Calculated properties

Crystal & Symmetry & Case & Functional & Remark & Result & measured \\
\hline
Sc2AlGa3N6 & P2/m & - & PBEsol & - & lowest Γ-point phonon frequency excluding acoustic modes (imaginary reported as negative) 115.2 1/cm; average electronic part of the relative permittivity 8.874; static refractive index n(0) averaged over directions 2.979 & - \\
β-GaSe & P63/mmc & at 1 GPa & PBE+D3(BJ) & - & hole eff. mass (directional harmonic avg.) 0.203 mₑ & GaSe (hexagonal, P63/mmc) at ambient pressure: hole mass = 0.8 m_e (in the basal plane) \\
ScBa2BiO6 & P4/mmm & - & MACE-MPA-0 (machine-learned potential) & - & formation enthalpy -2.51 eV per atom & - \\
Ga4Al2P3Sb3 & P-4m2 & - & SevenNet-0 (machine-learned potential) & - & mean atomic volume 24.8 A^3/atom & - \\
zincblende GaN & - & - & PBE & - & Hill-averaged shear modulus GH 102.6 GPa; VRH Young's modulus 256.8 GPa; total energy per atom referenced to the wurtzite (B4) structure 5.37 meV per atom; Poisson's ratio (Voigt–Reuss–Hill average) 0.251; empirical-model Hv 15.50 GPa & Knoop hardness = 1830 kgf/mm² (zincblende); GaN (F-43m): Young's modulus = 293 GPa (film, Berkovich nanoindentation); GaN (P63mc): shear modulus = 120 GPa (isotropic average); GaN (wurtzite, P63mc): Poisson's ratio = 0.23 \\
Co & Fm-3m & - & PBEsol & - & density of electronic states g(E) within roughly 0.2 eV on either side of the Fermi level 1.142 states/eV per atom; average band velocity magnitude at EF 3.748 10⁵ m/s; spin polarization ratio near the Fermi energy -74.01 %; largest local spin magnetic moment μ_spin 1.618 μ_B & Co (cubic close-packed (fcc), nanocrystalline, Fm-3m): ordered moment = 1.8 μB (film, 21.6 nm, for Co, 300 K, SQUID magnetometry) \\
CoMnSb2As2 & Pm & [010]–[001] shear strain: +5.4% & PBE & - & calculated bandgap energy 0.00 eV & - \\
rhombohedral TiBaO3 & - & +4.5% (0001) biaxial strain & GLLB-SC & - & calculated bandgap energy 4.63 eV & unstrained TiBaO3 (P4mm): band gap = 3.2 eV \\
Cs2SnGeI6 & P4/m & - & SevenNet-l3i5 (machine-learned potential) & without LO-TO splitting & top zone-centre optical mode 126 1/cm & - \\
FeCo3 & Cmmm & +1.2% biaxial strain in the (001) plane & revTPSS & - & density of electronic states g(E) within roughly 0.2 eV on either side of the Fermi level 0.882 states/eV per atom; average band velocity magnitude at EF 3.325 10⁵ m/s; spin polarization ratio near the Fermi energy -65.94 %; largest local spin magnetic moment μ_spin 2.528 μ_B & - \\
cubic AgCs2SbCl6 & - & +3% (001) biaxial strain & PBEsol & - & E_strain 6.756 meV per atom; average in-plane stress (σxx + σyy)/2 (tensile > 0) 1.161 GPa & - \\
Zn3Cd3MgO7 & Cm & uniaxially strained by +1.6% along [001] & PBE & - & calculated bandgap energy 0.31 eV & - \\
KCu2BN2 & I4/mmm & - & PET-OMat-S (machine-learned potential) & without LO-TO splitting & top zone-centre optical mode 1597 1/cm & - \\
Ag3AuCl4 & I4/mmm & - & PET-OMat-S (machine-learned potential) & - & mean atomic volume 22.2 A^3/atom & - \\
BaCd2P2 & P-3m1 & - & PBE & - & mean atomic volume 26.1 A^3/atom & - \\
AlGa2N3 & P3m1 & -1.2% (10-10) biaxial strain & PET-OMAD-S (machine-learned potential) & - & E_strain 3.775 meV per atom; average in-plane stress (σxx + σyy)/2 (tensile > 0) -4.588 GPa & - \\